Computed values

According to MACE-MPA-0 (machine-learned potential), GeO8Zr3 (space group Pmmm) has a cell volume per atom of 10.9 Å^3/atom. When GeO8Zr3 (I-42m) is measured, the volume is 10.91 Å³/atom (diffraction). According to DFT-PBEsol, TaNbV2O10 (space group P4) (+0.8% uniaxial strain along [001]) has a cell volume per atom of 13.3 Å^3/atom. At the DFT-r2SCAN level, BGaN3Sc (space group P3m1) shows a cell volume per atom of 10.6 Å^3/atom. According to MACE-MPA-0 (machine-learned potential), GaAlO3 (space group Cm) (+3% uniaxial strain along [001]) has a cell volume per atom of 10.4 Å^3/atom.